Calculated properties

compound	symmetry	system	theory	remark	formation energy [eV per atom]	lab value
Na2CuInP2	P-4m2	-	PBE	-	-0.27	-
monoclinic Mg$_{2}$ZnCd$_{3}$O$_{6}$	Cm	-	PBEsol	-	-1.65	-
CrB-type CaSi	Cmcm	-	PBE+D3(BJ)	-	-0.57	formation enthalpy -99.2 kJ/mol (give or take 0.023, at 298 K, from vapour pressures by Knudsen effusion)
orthorhombic PdSeS	P2$_{1}$2$_{1}$2$_{1}$	-	PBEsol	-	-0.29	-
Sc$_{4}$SeTe$_{5}$	-	two-dimensional structure	LDA	doubtful: it includes the strain energy of another functional's geometry	-1.15	-
La3AgGeS7	P63	-	PBEsol	-	-1.58	-
rhombohedral Ti$_{2}$NP	R-3m	-	PET-OMAD-S (machine-learned potential)	-	-1.48	-
cubic Li$_{4}$Zn$_{4}$As$_{3}$P	P-43m	-	SCAN	-	-0.58	-
Sn2AsBr	Pmn21	-	rev-vdW-DF2	-	-0.42	-
monoclinic BiSb$_{3}$Se$_{2}$Te$_{4}$	Cm	-	PET-OMAD-S (machine-learned potential)	-	-0.19	-
orthorhombic Y$_{2}$Sc$_{2}$Ga$_{3}$N$_{7}$	Imm2	-	PBEsol	-	-1.08	-
Ga3Al5As4Sb4	P3m1	-	PET-OMat-S (machine-learned potential)	-	-0.23	-
tetragonal HfZrCN	P4/mmm	-	RPBE	doubtful: it includes the strain energy of another functional's geometry	-1.31	-
Mo$_{4}$S$_{6}$TeSe	-	two-dimensional structure	PBEsol	-	-0.84	-
monoclinic CoNi$_{2}$PdGe$_{2}$Si$_{2}$	Pm	-	RPBE	doubtful: it includes the strain energy of another functional's geometry	-0.35	-
monoclinic BiScSb$_{2}$Se$_{2}$Te$_{4}$	Pm	-	PBEsol	doubtful: it includes the strain energy of another functional's geometry	-0.46	-